{"formula": "Ba4RhSbO8", "sg": "Cmmm", "xc": "DFT (r2SCAN)", "atomic volume [Å3/atom]": 16}
{"formula": "silver beryllium tin sulfide (Ag2BeSnS4)", "sg": "I-4", "xc": "DFT (r2SCAN)", "atomic volume [Å3/atom]": 21}
{"formula": "zinc-blende GaN", "sg": "F-43m", "experimental value": "GaN (P63mc): volume 11.52 Å³/atom (diffraction)", "xc": "DFT (r2SCAN)", "atomic volume [Å3/atom]": 11}
{"formula": "alpha-Sn2P2O7", "sg": "P2_1/c", "experimental value": "Sn2P2O7 (P-1): volume 15.01 Å³/atom (93 K, diffraction)", "xc": "DFT (r2SCAN)", "atomic volume [Å3/atom]": 15}
{"formula": "KSmF4", "sg": "Pnma", "experimental value": "volume 15.10 Å³/atom (diffraction)", "xc": "DFT (r2SCAN)", "atomic volume [Å3/atom]": 15}
{"formula": "Mn3SiO4F2", "sg": "Pnma", "xc": "r2SCAN+U", "atomic volume [Å3/atom]": 12}
{"formula": "LaCrOS2", "sg": "Pnma", "experimental value": "volume 17.41 Å³/atom (diffraction)", "xc": "DFT (r2SCAN)", "atomic volume [Å3/atom]": 18}
{"formula": "Ba2AgSbO6", "sg": "I4/m", "xc": "DFT (r2SCAN)", "atomic volume [Å3/atom]": 15}
{"formula": "magnesium beryllium oxide (MgBeO2)", "sg": "Pna2_1", "xc": "DFT (r2SCAN)", "atomic volume [Å3/atom]": 9}
{"formula": "AuF4", "sg": "Fdd2", "xc": "DFT (r2SCAN)", "atomic volume [Å3/atom]": 14}
{"formula": "SrAu2F8", "sg": "I422", "xc": "DFT (r2SCAN)", "atomic volume [Å3/atom]": 17}
{"formula": "SmEr3S6", "sg": "P21/m", "xc": "DFT (r2SCAN)", "atomic volume [Å3/atom]": 23}